{"compound": "Ge3Se4O2", "space_group": "P1", "system": "-2.4% biaxial strain in the (010) plane", "method": "hybrid DFT (HSE06)", "theoretical band gap [eV]": 2.3}
{"compound": "rhombohedral intermetallic MgLaPtAu", "space_group": "R3m, no. 160", "method": "DFT (PBEsol)", "(ρλ)_avg over directions [10⁻¹⁶ Ω m²]": 16.38, "basal-plane ρλ [10⁻¹⁶ Ω m²]": 13.42, "c-axis resistivity–mean free path product [10⁻¹⁶ Ω m²]": 29.30, "Poisson's ratio (Voigt–Reuss–Hill average)": 0.328, "polycrystalline longitudinal elastic wave velocity vl [km s⁻¹]": 3.514, "isotropic aggregate VS [km s⁻¹]": 1.778}
{"compound": "tetragonal Ca4P2O", "space_group": "I4/mmm, no. 139", "method": "DD-RSH-CAM", "theoretical minimum vertical band gap [eV]": 2.548}
{"compound": "MoS3", "space_group": "Imma", "system": "+2% biaxial strain in the (001) plane, other dimensions held", "method": "DFT (LDA)", "theoretical band gap [eV]": 0.0}
{"compound": "CsRb2Ir3Se6", "space_group": "Cm", "method": "MACE-MPA-0 (machine-learned potential)", "minimum optical phonon frequency ω_min at the Γ point (imaginary modes negative) [cm^-1]": 57.56}
{"compound": "CoNi5", "space_group": "P4/mmm", "method": "WC", "mean density of states in a window of roughly ±0.2 eV centred on EF [states/eV per atom]": 1.387, "spin polarization near the Fermi level [%]": -75.53, "max. atomic spin moment ms [μB]": 1.735}
{"compound": "Mg2AlGaAs2O2", "space_group": "Pc", "method": "DFT (LDA)", "CBM effective mass [m₀]": 0.16}
{"compound": "Hf2Ta2C3N", "space_group": "Pmmm", "method": "PET-OMat-S (machine-learned potential)", "remark": "without LO-TO splitting", "top zone-centre optical mode [cm^-1]": 683}
{"compound": "GaSe", "space_group": "Cm", "observed": "GaSe (P-6m2): band gap 2.0 eV (300 K)", "method": "HSE06+D3(BJ)", "theoretical band gap [eV]": 1.3}
{"compound": "trigonal LiTlS (lithium thallium sulfide)", "space_group": "P3m1, no. 156", "system": "under +1.12% shear between [0001] and [1-100]", "method": "DFT (r2SCAN)", "static dielectric constant ε0": 13}
{"compound": "orthorhombic intermetallic TaIrAl", "space_group": "Imma, no. 74", "method": "PET-OMat-S (machine-learned potential)", "modulus of rigidity (Hill average) [GPa]": 94.64, "VRH Young's modulus [GPa]": 248.4, "Poisson's ratio (Voigt–Reuss–Hill average)": 0.312, "polycrystalline longitudinal elastic wave velocity vl [km s⁻¹]": 4.929, "isotropic aggregate VS [km s⁻¹]": 2.575, "ΘD (elastic) [K]": 343.8}
{"compound": "orthorhombic indium vanadate", "system": "+0.75% biaxial strain parallel to (100)", "method": "DFT (LDA)", "E_strain [meV per atom]": 0.505, "half-trace of the in-plane stress tensor (compression negative) [GPa]": 0.813}
{"compound": "VMoS2Se2", "space_group": "P-6m2", "method": "rSCAN", "mean density of states in a window of roughly ±0.2 eV centred on EF [states/eV per atom]": 0.282, "spin polarization near the Fermi level [%]": -37.43, "max. atomic spin moment ms [μB]": 1.043}
{"compound": "trigonal GaAl2As2Sb", "space_group": "P3m1, no. 156", "method": "PET-MAD-S 1.6 (machine-learned potential)", "bulk modulus B [GPa]": 60}
{"compound": "orthorhombic indium monoselenide", "space_group": "Pnnm, no. 58", "observed": "InSe (R3m): band gap 1.26 eV (300 K, Photoluminescence)", "method": "hybrid DFT (HSE06)", "theoretical band gap [eV]": 1.8}
{"compound": "orthorhombic Bi4Se3O4", "space_group": "Amm2, no. 38", "method": "DFT (r2SCAN)", "unit-cell parameter a [Å]": 8.379, "b [Å]": 3.923, "c lattice constant [Å]": 13.28, "volumetric mass density [g/cm3]": 8.649, "average nearest-neighbour interatomic distance [Å]": 2.410}
{"compound": "rhombohedral InAl3PSb3", "space_group": "R3m, no. 160", "system": "uniaxial strain ∥ [11-20]: -3%", "method": "hybrid DFT (HSE06)", "theoretical minimum vertical band gap [eV]": 0.887, "E_strain [meV per atom]": 7.391, "uniaxial stress (tension positive) [GPa]": -2.812}
{"compound": "K2NiF4-type barium orthostannate", "method": "sX-LDA", "theoretical band gap [eV]": 4.1}
{"compound": "orthorhombic LiZrNO", "space_group": "Pmmn, no. 59", "method": "DFT (PBEsol)", "minimum optical phonon frequency ω_min at the Γ point (imaginary modes negative) [cm^-1]": 124.6}
{"compound": "orthorhombic Hg4S3Te", "space_group": "Amm2, no. 38", "method": "HISS", "volume per atom [Å³/atom]": 28}
{"compound": "orthorhombic AgInSeS", "space_group": "I2_12_12_1, no. 24", "method": "SOGGA", "ΔHf [eV per atom]": -0.4}
{"compound": "tetragonal intermetallic Sr2Ca", "space_group": "I4/mmm, no. 139", "method": "DFT (PBEsol)", "⟨vF⟩ [10⁵ m/s]": 2.481, "Drude ħω_p (rms average over x, y and z) [eV]": 2.145, "basal-plane Drude plasma energy ħω_p [eV]": 2.173, "bare c-axis plasma frequency ωp,c [eV]": 2.088, "(ρλ)_avg over directions [10⁻¹⁶ Ω m²]": 21.31, "basal-plane ρλ [10⁻¹⁶ Ω m²]": 20.60}
{"compound": "Mg2Hg2ZnS5", "space_group": "I-4m2", "method": "DFT (PBEsol)", "remark": "without LO-TO splitting", "top zone-centre optical mode [cm^-1]": 370}
{"compound": "Ba8Ge2AsP", "space_group": "I4/mmm", "method": "PET-MAD-S 1.6 (machine-learned potential)", "isotropic aggregate VS [km s⁻¹]": 1.633, "ΘD (elastic) [K]": 157.7}